## HfWN2 (P-3m1)
PBE results
cell volume per atom: 10.9 Å^3/atom

## wurtzite MgO (P63mc), (0001) in-plane biaxial strain of +1.5%
PBE results
cell volume per atom: 12.2 Å^3/atom
measured: unstrained MgO (Fm-3m): volume = 9.34 Å³/atom (296 K, diffraction)

## TaWCo6 (P-6m2)
MACE-MPA-0 (machine-learned potential) results
cell volume per atom: 11.9 Å^3/atom

## Co3Cu (P4/mmm)
EAM (force field) results
cell volume per atom: 11.3 Å^3/atom

## TiSi3O8 (P3), under 1.5 GPa pressure
r2SCAN results
cell volume per atom: 16.4 Å^3/atom

## AuTlTe2 (I-4m2)
r2SCAN results
cell volume per atom: 30.6 Å^3/atom

## WN (P63mc), +1% biaxial strain in the (0001) plane
r2SCAN results
cell volume per atom: 11.9 Å^3/atom
measured: unstrained WN (P-6m2): volume = 10.23 Å³/atom (diffraction)

## BiScO3 (P4mm), under 5 GPa pressure
SevenNet-0 (machine-learned potential) results
cell volume per atom: 13.9 Å^3/atom
measured: BiScO3 (C2) at ambient pressure: volume = 13.73 Å³/atom (diffraction)